First-principles data

At the rMS-RPBEl level, L10 TaIr shows an atomic volume of 15.7 A^3/atom. In experiments on TaIr (Pmma), the volume is 15.47 Å³/atom (diffraction).
According to r2SCAN+D3(BJ), Al2SnSe (No. 122) has an electron effective mass of 0.36 m_e.